DFT results

CuP2 [P21/c], neutral Cu interstitial, 24-atom cell, P-rich | r2SCAN | formation energy: 2.34 eV
zirconium molybdenum telluride ZrMo3Te8 [Pm, monoclinic], phosphorus atom occupying a tellurium lattice site (P_{Te}) (site 3 of 8), 1 in 16 | r²SCAN+D3(BJ) | substitution energy: 0.52 eV
AsIn3P2 [P3m1, trigonal], (11-20) surface plane, 6.2 Å film | LDA | surface energy: 0.77 J/m2
rutile-type O2Zr, (100) surface plane, 9.7 Å film | PBEsol | surface energy: 1.21 J/m2 [expt.: O2Zr (amorphous): mean surface energy = 0.7 J/m² (surface enthalpy, derived from experimental data)]
MgIn2TiN4 [P-6m2] | rSCAN | calculated band gap: 0.66 eV
BrGeI [P3m1, trigonal], 2D sheet, 2 layers | LDA+SOC (remark: doubtful) | electron affinity: 4.03 eV
Sb2STe2 [R3m], sheet, 3 layers | PBE+D3(BJ) (remark: doubtful) | ionization potential: 5.66 eV
Cs-Rb compound CsRb3 [Fm-3m, cubic], (110) surface plane, 4.0 Å film | revPBE (remark: doubtful: it includes the strain energy of another functional's geometry) | surface energy: 0.06 J/m2
Li4GeSiS6 [Cm] | PBE | lattice constant a: 6.837 Å | lattice constant b: 11.77 Å | lattice constant c: 6.113 Å
cobalt carbide Co2C [Pnnm, orthorhombic] | LDA | lattice constant a: 4.266 Å | lattice constant b: 4.289 Å | lattice constant c: 2.828 Å | density: 8.335 g/cm³ | mean distance to the nearest neighbour: 1.867 Å | shortest distance between two atoms: 1.867 Å [expt.: a = 4.465 Å (powder, on the paper's own axes), density = 7.76 g/cm³]
hcp Ir, (0001) surface plane, 15.6 Å film | vdW-DF-C09 | work function: 5.32 eV [expt.: Ir (Fm-3m): work function = 5.67 eV (one particular crystal face)]
RuPd4AlI2 [I4/mmm] | PBE+D3(BJ) | lattice constant a: 3.904 Å | lattice constant c: 20.61 Å
SSe3TaW [P3m1, trigonal], neutral interstitial selenium (Se_{i}), 24-atom cell | MS2 | density of states within about 0.4 eV of the Fermi level: 0.143 states/eV per atom
Ir-Co-Al compound IrCoAl2, (110) slab, about 8 Å thick, with Ti for the outermost Al | r2SCAN | density of states within about 0.2 eV of the Fermi level: 0.751 states/eV per atom
As2GaIn3N2 [Pm, monoclinic] | RPBE | density of states within about 0.4 eV of the Fermi level: 0.121 states/eV per atom
alpha-ILiO3, (10-10) surface plane, 9.4 Å film | WC | ionization potential: 6.48 eV
marcasite-type FeSe2, (010) surface plane, 8.7 Å film | PBE (remark: doubtful) | surface energy: 0.94 J/m2
In [Im-3m, cubic], lead on a lattice site (Pb_{In}), 1 in 32 | PBE (remark: doubtful: the k-mesh, or the interpolation on it, may be too coarse) | density of states within about 0.4 eV of the Fermi level: 0.572 states/eV per atom
Bi8I2KNaO12 [Immm, orthorhombic] | PBE | electron effective mass: 0.34 m_e
MoSe2, Fe substituting for Mo in a sheet, 25% Fe | PW91 | electron affinity: 4.79 eV
MgZnF4 [P-421m], (100) surface, 9.5 Å film | LDA | ionization potential: 9.36 eV
CdCl2-type Cl2Mg, 2D sheet, 1 layer | PET-OMAD-S+D3(BJ) (machine-learned potential) | cleavage energy: 0.28 J/m2
Cu3Au-type Cu3Pt | r2SCAN | volume: 12.5 Å³/atom
niobium tin sulfide NbSnS4 [P2/m, monoclinic] | r²SCAN+D3(BJ) | formation energy: -0.86 eV/atom
Ac2BrClO2 [P4mm, tetragonal] | PBE0 | calculated band gap: 6.41 eV
InGaAl2O6 [R3], Cd substituting for In, 1 in 4 | PBE | lattice constant a: 5.061 Å | lattice constant c: 13.76 Å | mean distance from the doped site to its 6 nearest neighbours: 2.273 Å | change in volume per atom: 0.456 %
NiZnSn2, (10-10) film, about 7 Å thick, with In for the outermost Sn | PBEsol (remark: doubtful) | height between the outermost atoms: 5.445 Å
Ge3Si4Sn [P3m1, trigonal], lead atom occupying a tin lattice site (Pb_{Sn}), 1 in 4 | GFN1-xTB (tight binding) | density of states within about 0.4 eV of the Fermi level: 0.166 states/eV per atom
Ba4Ge2SSe4Te3 [Pm, monoclinic] | r2SCAN | hole mass (harmonic mean over directions): 0.577 m_e | energy of mixing from Ba2GeSe2Te2 and Ba2GeSe2S2 in the P21/m structure: 7.533 meV/atom
AsGaInSb [R3m, rhombohedral], (11-20) surface plane, 8.5 Å film | r2SCAN | electron affinity: 3.90 eV
Li4O4Si [P-1, triclinic], nitrogen atom occupying an oxygen lattice site (N_{O}) (site 2 of 4), 1 in 16 | PBE | net spin moment of the cell: 1 μB | largest spin moment on one atom: 0.480 μB
scandium indium oxide ScIn3O6 [R3, rhombohedral] | r2SCAN (remark: doubtful: it includes the strain energy of another functional's geometry) | formation energy: -2.35 eV/atom